AcMg2Bi2 (space group P-3m1), start: r²SCAN
functional: G₀W₀@r2SCAN
lifetime of electrons at 2 eV by G0W0: 4.2 fs
inelastic mean free path of electrons at 2 eV by G0W0: 2.4 nm
lifetime of holes at 2 eV by G0W0: 18.6 fs
inelastic mean free path of holes at 2 eV by G0W0: 7.6 nm
inelastic mean free path of electrons at 5 eV by G0W0: 0.7 nm

Sn$_{3}$Ir$_{2}$Co (space group No. 38)
functional: r2SCAN
largest atomic moment: 1.05 μB
magnetisation: 0.00 T
size of the spin polarisation at Fermi level: 0.00 %
lead of parallel spins over the best other order: -42 meV per magnetic atom

Mn$_{3}$CrDy$_{3}$CaB$_{16}$ (space group No. 6)
functional: r2SCAN
volume: 9.7 Å³/atom

Ti$_{4}$Hg$_{3}$CaO$_{12}$ (space group No. 204)
functional: Meep, on r2SCAN with the gap of HSE06
efficiency of a flat lens's zone at 532 nm: 69 %

In$_{2}$IrLi (space group No. 225)
functional: r2SCAN+rVV10
volume: 16.8 Å³/atom
expt.: volume 16.88 Å³/atom (diffraction)

NbGe (space group No. 62), spin-orbit: if heavy
functional: anisotropic Eliashberg theory in r2SCAN
superconducting temperature by anisotropic Eliashberg theory in r2SCAN, with any correction for spin-orbit coupling: 12.0 K

CmVO$_{4}$ (space group No. 88)
functional: r2SCAN+U
volume: 12.6 Å³/atom

Al$_{3}$LaSi$_{4}$ (space group No. 115)
functional: r2SCAN
net magnetic moment: 0.00 μB/atom

LuHO (space group No. 62)
functional: r2SCAN
lattice thermal conductivity in its best direction at 300 K by the Boltzmann equation in r2SCAN: 13.57 W/(m K)

Nb$_{2}$CuAsS$_{2}$ (space group No. 164)
functional: r2SCAN
density: 5.98 g/cm³
cohesive energy: 5.00 eV/atom
states at Fermi level: 0.118 per eV per atom

TcMo (space group No. 164), (21-32)-oriented surface
functional: r2SCAN+rVV10
surface energy: 3.30 J/m2

GaTlCs$_{6}$Sb$_{4}$ (space group No. 8), (1 0 -1)-oriented surface
functional: r2SCAN
remark: may be polar
surface energy: 0.22 J/m2

Hf$_{3}$C$_{2}$N (space group No. 164)
functional: r2SCAN
calculated band gap: 0.00 eV

Mo$_{2}$NaRbO$_{4}$ (space group No. 166)
functional: r2SCAN+U
net magnetic moment: 0.00 μB/atom

AuRbCs$_{3}$Cl$_{3}$ (space group No. 221), temperature: 600, bands: hse06, doping: 21
functional: Boltzmann transport with scattering in proportion to the density of states (r2SCAN's bands fitted to HSE06's, without spin-orbit coupling)
Seebeck coefficient with 10²¹ electrons per cm³ at 600 K, with scattering in proportion to the density of states: -112 μV/K
Seebeck coefficient with 10²¹ holes per cm³ at 600 K, with scattering in proportion to the density of states: 3 μV/K

InSc$_{2}$S$_{4}$ (space group No. 227)
functional: r2SCAN, quasi-harmonic to first order
mean linear thermal expansion at 300 K by r2SCAN: 15.0 10⁻⁶/K
mean linear thermal expansion from 300 to 1000 K by r2SCAN: 15.9 10⁻⁶/K
mean Grüneisen parameter at 300 K by r2SCAN: 1.57
thermal pressure coefficient at 300 K by r2SCAN: 2.65 MPa/K

TaSrN$_{2}$ (space group No. 166), (0001)-oriented surface
functional: r2SCAN
surface energy: 1.13 J/m2

NaVO3 (space group Cc)
functional: r2SCAN+rVV10
bulk modulus: 82 GPa

VAlO$_{4}$ (space group No. 63), temperature: 300
functional: r2SCAN+U
lattice thermal conductivity along c at 300 K by the Boltzmann equation in r2SCAN+U: 19.80 W/(m K)

ZrBaPo$_{3}$ (space group No. 62)
functional: r2SCAN+rVV10
net magnetic moment: 0.00 μB/atom

Ge$_{2}$As$_{3}$P (space group No. 8)
functional: HSE06
formation energy: -0.02 eV/atom

Ga$_{3}$VSb$_{4}$ (space group No. 215)
functional: r2SCAN+rVV10
net magnetic moment: 0.00 μB/atom

Zr$_{5}$Ba$_{11}$Sb$_{6}$O$_{33}$ (space group No. 160)
functional: HSE06
calculated band gap: 2.98 eV

Mo$_{7}$Gd$_{7}$O$_{30}$ (space group No. 148)
functional: r2SCAN+U
remark: the magnetic order is undecided
net magnetic moment: 1.05 μB/atom

SiP (space group No. 160), (11-20)-oriented surface
functional: r2SCAN+rVV10
surface energy: 1.56 J/m2

RhNa$_{9}$Si$_{6}$O$_{18}$ (space group No. 161)
functional: r2SCAN+rVV10
shear modulus: 59 GPa
Young's modulus: 149 GPa

Ta$_{2}$MgO$_{4}$ (space group No. 58)
functional: r2SCAN
volume: 11.1 Å³/atom

V$_{4}$Nb$_{2}$O$_{9}$ (space group No. 165), gap: HSE06, wavelength: 633, thickness: 200
functional: r2SCAN+U
calculated Kane energy of the transition across the least direct gap: 0.22 eV

Al$_{4}$ZnTiHfMg (space group No. 25)
functional: r2SCAN
calculated band gap: 0.00 eV

Cu$_{4}$YCa$_{3}$O$_{8}$ (space group No. 139)
functional: r2SCAN
formation energy: -2.12 eV/atom

K$_{2}$GeSb$_{2}$ (space group No. 72)
functional: r2SCAN+rVV10
calculated band gap: 0.45 eV

Ta$_{2}$Ti$_{2}$MgN$_{6}$ (space group No. 5)
functional: r2SCAN
calculated band gap: 0.00 eV